We ran PBE+D3(BJ) on GaS (R-3m) and found that its cell parameter a is 3.616 Å, its unit cell dimension c is 23.08 Å, its D_calc is 3.880 g/cc, its mean NN distance is 2.358 Å and its minimum nearest-neighbour distance for Ga is 2.358 Å. When GaS (R-3m) is measured, a = 3.605, c = 23.45 Å (3-layer polytype, powder X-ray diffraction). When GaS (P63/mmc) is measured, the density is 3.86 g/cm³ (298 K).
When tetragonal TiWRuCu (P4mm) is calculated with LDA (remark: doubtful: it includes the strain energy of another functional's geometry), the formation energy is 0.0 eV per atom.
When cubic Y3TiN4 (Pm-3m) is calculated with PBE, the formation energy is -1.6 eV per atom.
When hexagonal Ti2Al3C4 (P63/mmc) ((11-20) plane strained biaxially by +0.5%) is calculated with PBE, the V/N is 11 Å3/atom.